## BC2V6 (R-3, rhombohedral), (0001) biaxial strain, ε = +0.5%
GGA-PBEsol results
volume: 10.9 Å³ per atom

## calcium magnesium germanide (Ca3MgGe6) (Pm, monoclinic)
PET-OMat-S (machine-learned potential) results
volume: 27.2 Å³ per atom

## rubidium lithium manganese hydride (Rb2LiMnH6) (P-3m1, trigonal)
r2SCAN+rVV10 results
volume: 14.3 Å³ per atom

## Cd8SeS3Te4 (Pm, monoclinic), P = 4 GPa
HSE results
volume: 28.5 Å³ per atom

## cesium rubidium rhenium oxide (CsRb2ReO4) (I-4, tetragonal)
LDA results
volume: 20.1 Å³ per atom

## SrPtCuGa2 (P4/nmm)
r²SCAN results
volume: 19.4 Å³ per atom

## carbon (R-3m, rhombohedral), [0001] axis strained uniaxially by +0.5%
vdW-DF3-opt1 results
volume: 8.9 Å³ per atom
expt.: unstrained C (Fd-3m): volume = 5.67 Å³/atom (diffraction)

## niobium titanium tungsten carbide (Nb2TiWC4) (P3m1, trigonal)
HSE results
volume: 12.5 Å³ per atom

## Nb-Co-Pt compound Nb3Co8Pt (P3m1, trigonal), P = 9 GPa
PET-OMat-S (machine-learned potential) results
volume: 12.1 Å³ per atom

## Ni12AlSi3 (P4/mmm)
HSE12 results
volume: 10.4 Å³ per atom

## Cr-Co compound CrCo3 (Pm-3m, cubic)
LDA results
volume: 9.9 Å³ per atom

## cerium monosilicide (Pnma, orthorhombic), [010] axis strained uniaxially by -0.8%
SevenNet-l3i5 (machine-learned potential) results
volume: 23.1 Å³ per atom
expt.: unstrained CeSi (Pnma): volume = 24.42 Å³/atom (diffraction)